KYbS2 (R-3m): theory against experiment

Volume. Calculations give 25.28 Å³/atom with DFT-r2SCAN. In the lab it is 24.70 Å³/atom (301 K, diffraction).